## graphite (carbon) (#194), -2.4% biaxial strain in the (0001) plane
rev-vdW-DF2 results
lowest optical-branch frequency at the BZ center (negative for an imaginary mode): 47.44 cm-1

## Sc2GaAlSe6 (#146)
PBEsol results
effective mass of electrons: 0.53 m_e

## alpha-tin, +1.6% uniaxial strain along [001]
PBEsol results
average volume per atom: 35 A^3/atom
experimental value: unstrained Sn (Fd-3m): volume = 34.19 Å³/atom (diffraction)

## HfSnO4 (#123)
PBE results
theoretical bandgap: 0.9 eV

## La2RuSbO6 (#225)
r2SCAN results
N(E) within ~0.2 eV of EF: 0.239 states/eV per atom

## Li4Ti5Fe3O16 (#8)
r2SCAN results
max. atomic spin moment ms: 4.070 Bohr magnetons

## MnMg2S3 (#119)
r2SCAN+rVV10 results
remark: doubtful
hole effective mass mh* harmonically averaged over directions: 2.151 m_e

## Ga2Al2Sb3As (#8)
SevenNet-0 (machine-learned potential) results
ΔEf: -0.2 eV/atom